{"formula": "tetragonal AgHf2Ti", "sg": "No. 123", "xc": "TASK", "DOS near EF (about ±0.2 eV) [states/eV per atom]": 0.761, "Fermi velocity averaged over the Fermi surface [10⁵ m/s]": 2.744}
{"formula": "tetragonal Pt2Ru4TaW", "sg": "No. 139", "xc": "DFT-HSE06", "heat of formation [eV/atom]": -0.44}
{"formula": "Zn2PCl2", "sg": "C2/m", "xc": "DD-RSH-CAM+SOC", "calculated bandgap [eV]": 3.69}
{"formula": "rhombohedral AlNZr2", "sg": "No. 166", "xc": "DFT-PBEsol", "300 K lattice-scattering resistivity in the basal plane [micro-ohm cm]": 26.84, "phonon-induced electrical resistivity in the c direction at 300 K [micro-ohm cm]": 28.32, "electron-phonon interaction constant lambda": 0.391, "conduction-electron mean free path at 300 K [nm]": 7.162}
{"formula": "chalcopyrite AlCuS2", "case": "ε_[001] = +2%, uniaxial", "xc": "DFT-r2SCAN", "remark": "without LO-TO splitting", "top zone-centre optical mode [1/cm]": 441, "expt.": "unstrained AlCuS2 (I-42d): highest zone-centre phonon = 446 cm⁻¹ (single crystal, 300 K, Raman scattering)"}
{"formula": "Ta2NbMo3", "sg": "P4/mmm", "xc": "DFT-HSE06", "remark": "doubtful: it includes the strain energy of another functional's geometry", "heat of formation [eV/atom]": -0.18}
{"formula": "tetragonal Al3CoNiRu", "sg": "No. 99", "xc": "DFT-r2SCAN", "300 K lattice-scattering resistivity in the basal plane [micro-ohm cm]": 8.732, "phonon-induced electrical resistivity in the c direction at 300 K [micro-ohm cm]": 9.547, "electron-phonon interaction constant lambda": 0.147, "conduction-electron mean free path at 300 K [nm]": 23.86}
{"formula": "monoclinic As2BrCISr2", "sg": "No. 8", "xc": "DFT-HSE06", "calculated direct band gap [eV]": 1.862}
{"formula": "rhombohedral CaO6Sc2Zr", "sg": "No. 148", "xc": "SevenNet-0 (machine-learned potential)", "elastic tensor component C44 [GPa]": 31.56, "νH": 0.263, "polycrystalline longitudinal sound velocity [km/s]": 6.619, "transverse sound velocity vt of the polycrystalline aggregate [km/s]": 3.755, "Debye temperature from elastic constants [K]": 510.7}
{"formula": "Mn4Rh4BiSb3", "sg": "P-43m", "xc": "DFT-PBEsol", "mean atomic volume [Å^3/atom]": 18.4}
{"formula": "Al2BP2As", "sg": "I-4m2", "case": "+2% uniaxial strain along [100], other dimensions held", "xc": "DFT-r2SCAN", "E_strain [meV per atom]": 4.012, "σ_uniaxial (tensile > 0) [GPa]": 3.522}
{"formula": "ThTlInF6", "sg": "P-6", "xc": "SevenNet-l3i5 (machine-learned potential)", "mean atomic volume [Å^3/atom]": 18.1}
{"formula": "hexagonal Ga2Rh3Y", "sg": "No. 191", "xc": "r2SCAN+SOC", "remark": "doubtful", "DOS near EF (about ±0.2 eV) [states/eV per atom]": 0.551}
{"formula": "tetragonal Nb2Pd", "sg": "No. 140", "case": "using the Nb2Ni cell parameters", "xc": "HSE12", "calculated bandgap [eV]": 0.00}
{"formula": "orthorhombic B2Mn2Si", "sg": "No. 65", "case": "biaxially strained by -2.4% in the (001) plane", "xc": "WC", "DOS near EF (about ±0.2 eV) [states/eV per atom]": 0.566}
{"formula": "MgZn4Se5", "sg": "R3m", "xc": "DFT-r2SCAN", "heat of formation [eV/atom]": -0.96}
{"formula": "rhombohedral BaO3Ti", "case": "biaxially strained by +2.4% in the (0001) plane", "xc": "DFT-r2SCAN", "min. optical phonon freq. at Γ (imag. as negative) [1/cm]": 144.4}
{"formula": "monoclinic AcInTe2", "sg": "No. 11", "xc": "DFT (LDA)", "mean atomic volume [Å^3/atom]": 31.8}
{"formula": "monoclinic PdPtTe2", "sg": "No. 12", "xc": "optB88-vdW", "DOS near EF (about ±0.4 eV) [states/eV per atom]": 0.565, "highest zone-center phonon frequency of the computed cell [1/cm]": 154.6}
{"formula": "SrCu2Si2", "sg": "I4/mmm", "xc": "DFT-PBEsol", "mean atomic volume [Å^3/atom]": 16.8, "expt.": "volume = 17.64 Å³/atom (diffraction)"}
{"formula": "gamma′-AlNi3", "case": "+3.6% biaxial strain in (110), no Poisson relaxation", "xc": "WC", "DOS near EF (about ±0.2 eV) [states/eV per atom]": 0.973, "Fermi velocity averaged over the Fermi surface [10⁵ m/s]": 2.245}
{"formula": "tetragonal ordered Pt4NiZn0.5Hg0.5", "sg": "No. 139", "xc": "DFT-PBEsol", "B0 [GPa]": 241}
{"formula": "trigonal Mg3Mn3Se4Te2", "sg": "No. 156", "xc": "DFT-r2SCAN", "remark": "not the ground state", "highest spin magnetic moment among all atomic sites [μ_B]": 4.541}
{"formula": "tetragonal Bi2Cu2O2SSe", "sg": "No. 99", "case": "ε_[001] = -2.4%, uniaxial", "xc": "rVV10", "min. optical phonon freq. at Γ (imag. as negative) [1/cm]": 40.52}
{"formula": "rhombohedral MoV6", "sg": "No. 148", "xc": "DFT-r2SCAN", "unit-cell edge length a [angstrom]": 11.19, "c [angstrom]": 2.628, "density ρ [g/cm3]": 7.017, "⟨dNN⟩ [angstrom]": 2.546, "minimum first-shell distance around V [angstrom]": 2.535, "longest V bond length in the first coordination shell [angstrom]": 3.046}
{"formula": "beta-HfMo2O8", "case": "biaxially strained by +1% in the (001) plane", "xc": "DFT-PBEsol", "low-frequency dielectric constant": 13.3}
{"formula": "monoclinic ordered Ba2ZnAs0.5P1.5", "sg": "No. 8", "xc": "PET-MAD-S 1.6+D3(BJ) (machine-learned potential)", "B0 [GPa]": 47}
{"formula": "monoclinic BiIn2LaTe4", "sg": "No. 10", "case": "biaxially strained by +3.6% in the (001) plane", "xc": "DFT-PBEsol", "E_strain [meV per atom]": 10.12, "mean in-plane stress σ∥ (positive = tensile) [GPa]": 1.343}
{"formula": "trigonal C2HfSi", "sg": "No. 156", "case": "ε_[0001] = -0.5%, uniaxial", "xc": "DFT-PBEsol", "E_strain [meV per atom]": 0.176, "σ_uniaxial (tensile > 0) [GPa]": -0.712}
{"formula": "rhombohedral ordered Mg0.2Cd0.8S0.2Se0.8", "sg": "No. 160", "case": "using the MgZn4SSe4 cell parameters", "xc": "DFT-HSE06", "calculated bandgap [eV]": 2.18}
{"formula": "orthorhombic SiTi2", "sg": "No. 71", "xc": "DFT-r2SCAN", "mean atomic volume [Å^3/atom]": 15.3}
{"formula": "AuNi3", "sg": "Pm-3m", "xc": "DFT-HSE06", "calculated bandgap [eV]": 0.00}